1. orthorhombic Mg3TeSe2 in Immm, (010) in-plane biaxial strain of -1%: PET-OMat-S (machine-learned potential) volume 22.5 Å³ per atom
2. Zr3GeO8 in I-42m, at 4.5 GPa: DFT (PBEsol) volume 10.7 Å³ per atom [experiment: Zr3GeO8 (I-42m) at ambient pressure: volume = 10.91 Å³/atom (diffraction)]
3. tetragonal VS2 in P4_2/mnm: PET-MAD-S 1.6 (machine-learned potential) volume 17.5 Å³ per atom
4. tetragonal La2BiAs in P4/mmm, under 1 GPa: SCAN+rVV10 volume 32.2 Å³ per atom